## L10 NiFe, uniaxial strain ∥ [100]: +1%
LDA results
D(E) averaged from about 0.2 eV below to about 0.2 eV above EF: 0.667 states/eV per atom
Fermi velocity averaged over the Fermi surface: 4.317 10⁵ m/s
spin polarization near the Fermi level: -46.16 %
maximum site-projected spin moment: 2.585 μ_B
lab value: unstrained NiFe (alloy, Fm-3m): ordered moment 2.6 μB (for Fe, neutron diffuse scattering)

## 4H-carborundum (P63mc, hexagonal), uniaxial strain ∥ [0001]: +1%
GW (G0W0@PBE) results
computed min. direct gap: 4.282 eV
lab value: unstrained SiC (cubic, F-43m): smallest direct gap 6.0 eV (300 K)

## AlB4N3As2 (Cm)
PBE results
remark: doubtful: it includes the strain energy of another functional's geometry
ΔEf: -0.4 eV atom⁻¹

## TaNbWC3 (P3m1), -1% biaxial strain in the (0001) plane
r2SCAN results
a: 3.105 Å
c: 7.757 Å
D_calc: 12.66 g/cm³
average nearest-neighbor distance: 2.197 Å
shortest Ta–neighbor distance in the first coordination shell: 2.203 Å
longest center-to-vertex distance in the Ta coordination polyhedron: 2.225 Å

## Ti2RuNiSi2 (P21/m)
r2SCAN results
ΔEf: -0.9 eV atom⁻¹

## K2 Nb1 O6 Ta1 (Fm-3m, cubic)
PBEsol results
relative total energy (Amm2 phase taken as zero): 1.06 meV per atom

## As2 Ga2 Mg1 (R-3m, rhombohedral)
MACE-MPA-0 (machine-learned potential) results
ΔEf: -0.3 eV atom⁻¹

## Mg1 O2 Zn1 (P3m1, trigonal)
PET-OMAD-S (machine-learned potential) results
mean atomic volume: 12 Å³/atom